Q: What does DFT-PBEsol give for the neutral O self-interstitial in magnesium chromate in Cmcm (36-atom cell)?
A: The largest displacement of a host atom is 0.360 Å.

Q: What does DFT-PBEsol give for the (110) surface of CsCl-type CsI in Pm-3m (12.7 Å film)?
A: The mean nearest-neighbour (NN) spacing is 3.864 Å, the film thickness t from the outermost nuclear positions is 9.561 Å and the shortest interatomic distance is 3.845 Å.

Task: estimate the DFT-PBEsol result for a sheet of MoTe2.
Answer: EA 3.74 eV

Q: What does MACE-MPA-0 (machine-learned potential) give for Sn₃Ge₃P₅N₃ in P-6 (remark: doubtful: it relaxed to a cell whose proportions differ from the given one's by over 8%)?
A: The elastic stiffness c44 is 13.98 GPa, the largest normal-mode wavenumber at the simulation cell's Brillouin-zone center is 510.0 cm⁻¹ and the alloy formation enthalpy from the P-6 parent compounds Sn₃Ge₃N₈ and Sn₃Ge₃P₈ is 211.5 meV atom⁻¹.

Q: What does DFT-PBE give for Sn₂SiGe₃ (11-20) in P3m1 (6.4 Å film, hydrogen-capped)?
A: The EA is 3.65 eV.

Task: estimate the DFT (r2SCAN) result for a (100) film of nickel germanide (about 8 Å thick).
Answer: work function 4.75 eV

Task: estimate the WC result for a sheet of TaMoTeSe₃ (remark: doubtful: it includes the strain energy of another functional's geometry).
Answer: E_mix (reference: TaMoTe₄ and TaMoSe₄ sheets of the same type) -3.956 meV atom⁻¹

Task: estimate the DFT-PBE result for a (100) slab of Ni-Mn-Ga compound Ni₂MnGa in I4/mmm (7.5 Å film).
Answer: DOS within ~0.2 eV of EF 0.736 states/eV per atom, near-EF spin polarization -8.73 % and largest single-site spin moment (m_max) 3.808 μ_B

Q: What does vdW-DF-cx give for a (100) slab of Ir-Cu-Al compound IrCuAl₄ in I422 (9.1 Å film)?
A: The work function is 4.14 eV.

Q: What does DFT-PBE give for Si-site Co (site 2 of 8) in GeSi₂ in P1 (1 in 16) (remark: doubtful)?
A: The net spin magnetisation per cell is 0.103 μ_B and the largest single-site spin moment (m_max) is 0.068 μ_B.

Q: What does DFT-PBE give for the (001) surface of MgTa2O6 in P42/mnm (9.2 Å film)?
A: The EA is 5.10 eV.

In the lab, HfO2 (P21/c) shows a volume of 11.53 Å³/atom (diffraction).
Task: estimate the optB88-vdW result for monoclinic hafnia.
Answer: volume 11.4 Å^3/atom

Task: estimate the DFT (r2SCAN) result for In₃PAs₂ in Pmm2.
Answer: unit cell dimension a 4.273 Å, cell length b 12.82 Å, length of lattice vector c 6.031 Å, ρ_calc 5.278 g/cc, mean nearest-neighbour (NN) spacing 2.598 Å and average nearest-neighbor distance around As (CN = 4) 2.636 Å

Measurements on CdS (F-43m) find a volume of 24.81 Å³/atom (diffraction).
Task: estimate the PET-OMAD-S (machine-learned potential) result for zinc-blende CdS in F-43m.
Answer: volume 24.7 Å^3/atom

Experiment gives Si3N4 (P63/m) a volume of 10.39 Å³/atom (150 K, diffraction).
Q: What does PET-MAD-S 1.6 (machine-learned potential) give for beta-Si3N4 in P63/m?
A: The volume is 10.4 Å^3/atom.

Q: What does PBE+D3(BJ) give for a neutral Sb vacancy in BiSbTe3 in R3m (35-atom cell, from the pure elements)?
A: The E_f is 1.88 eV.

In the lab, SnS (Pnma) shows an electron affinity of 3.65 eV (single crystal, 300 K, XPS and IPES).
Q: What does DFT-PBE give for tin(II) sulfide (010) in Pnma (8.1 Å film)?
A: The EA is 3.98 eV.

Task: estimate the PBE+D3(BJ) result for ordered MoS₁.₂₅Te₀.₅Se₀.₂₅ in Pm.
Answer: ρ_calc 6.327 g/cc, mean nearest-neighbour (NN) spacing 2.462 Å, unit cell dimension a 5.596 Å, cell length b 3.247 Å, length of lattice vector c 12.69 Å and conventional unit cell angle β 91.40 deg

Q: What does MACE-MPA-0 (machine-learned potential) give for ZrSi₂O₆ in C222?
A: The ΔEf is -3.01 eV per atom.

Task: estimate the DFT-PBEsol result for TiMoP₂ (titanium molybdenum phosphide) in Imm2.
Answer: ΔEf -1.01 eV per atom

Q: What does PET-OMat-S (machine-learned potential) give for TiNbSi4 in Amm2?
A: The volume is 14.7 Å^3/atom.

Q: What does DFT-PBE give for Cd₂AsCl (11-20) in P3m1 (9.0 Å film)?
A: The EA is 4.36 eV.

Q: What does DFT-PBEsol give for TaNbO₅ (tantalum niobium oxide) in C2/m?
A: The ΔEf is -2.82 eV per atom.

Task: estimate the DFT-PBEsol result for the (100) surface of WMoN2 in Pmm2 (4.3 Å film).
Answer: surface energy per unit area 2.33 J/m2

Task: estimate the DFT (r2SCAN) result for the (010) surface of MgCdZn2O4 in Amm2 (11.8 Å film).
Answer: mean nearest-neighbour (NN) spacing 1.946 Å, film thickness t from the outermost nuclear positions 10.66 Å and shortest interatomic distance 1.886 Å

Q: What does PET-OMat-S (machine-learned potential) give for a (001) slab of Fe-Co compound FeCo₄ in C2/m (15.8 Å film)?
A: The surface energy per unit area is 2.56 J/m2.

Task: estimate the PBE0@PBE result for monoclinic lithium carbonate (001) (5.6 Å film).
Answer: ionization energy 7.89 eV

When Li (phase not stated) is measured, the band gap is 0 eV (a metal, no gap).
Task: estimate the DFT-PBE result for Li in Cmcm.
Answer: calculated band gap Eg 0.00 eV

Q: What does DFT-PBE give for the (010) surface of Ta4WTiC6 in C2/m (4.7 Å film)?
A: The mean nearest-neighbour (NN) spacing is 2.164 Å, the film thickness t from the outermost nuclear positions is 3.149 Å and the shortest interatomic distance is 2.113 Å.

Task: estimate the DFT (LDA) result for ordered Ba₀.₅Sr₀.₅HfO₃ in Imm2.
Answer: volume 13.6 Å^3/atom

Q: What does hybrid DFT (HSE06) give for Ga₃PAs₂ in Imm2?
A: The calculated minimum direct energy gap is 1.526 eV.

Task: estimate the DFT-PBEsol result for a neutral Sr-on-Al antisite in double perovskite Sr2AlTaO6 in Fm-3m (40-atom cell) (remark: doubtful).
Answer: net spin magnetisation per cell 0.997 μ_B and largest single-site spin moment (m_max) 0.146 μ_B